First-principles data

TaTiSiC3 [P3m1] by SCAN+rVV10 => cell volume per atom 12.4 Å3/atom
Hf6Nb2CrIn3 [Cmmm, no. 65] by HSEsol => cell volume per atom 19.9 Å3/atom
Hf4AlAsN2 [P-6m2, no. 187] by AM05 => cell volume per atom 15.1 Å3/atom
CsMg2Zn2As3 [Pmmm, no. 47] by PBEsol => cell volume per atom 24.3 Å3/atom
CsKBr2 [R-3m] by PBEsol => cell volume per atom 40.5 Å3/atom
Sc2TiO [Cmmm] by BEEF-vdW => cell volume per atom 16.4 Å3/atom
tricopper nitride [Pm-3m, no. 221], +1.5% uniaxial strain along [111] by CAM-B3LYP => cell volume per atom 14.1 Å3/atom [lab value: unstrained Cu3N (Pm-3m): volume = 13.87 Å³/atom (diffraction)]
Li2Ga2Se3Te [C2, no. 5] by LDA => cell volume per atom 23.7 Å3/atom